Calculated properties

compound, symmetry, case, lab value, method, average volume per atom [Å3/atom]
WTiO₄, Imm2, -, -, r²SCAN, 16.1
LiAg₃I₄, I4̄2m, -, -, GFN1-xTB (tight binding), 34.4
magnesium sulfide, F4̄3m, -, MgS (Fm-3m): volume = 17.61 Å³/atom (diffraction), PET-OMat-S (machine-learned potential), 23.1
Ir₂Ni, P3̄m1, -, -, GGA-PBEsol, 13.0
GaAlSb2, P3m1, +1% uniaxial strain along [0001], -, HSE, 29.3
LiSc₂TaO₆, R3, (0001) in-plane biaxial strain of +0.75%, -, r²SCAN+D3(BJ), 11.5
NaAg₄Br₅, I4/mmm, -, -, HSE, 25.1
cesium tellurate, I4/mmm, -, -, r²SCAN+D3(BJ), 17.9
Ba₂ZnO₃, Immm, -, Ba2ZnO3 (C2/c): volume = 17.36 Å³/atom (diffraction), GGA-PBEsol, 17.3
2H-tin disulfide, P3̄m1, (101̄0) in-plane biaxial strain of +0.8%, -, CHGNet 0.3.0+D3(BJ) (machine-learned potential), 22.7
Sn₄S₂SeTe, P4mm, -, -, SevenNet-0 (machine-learned potential), 28.2
L12 Pt₃Pb, Pm3̄m, -, volume = 16.71 Å³/atom (diffraction), HSE, 16.9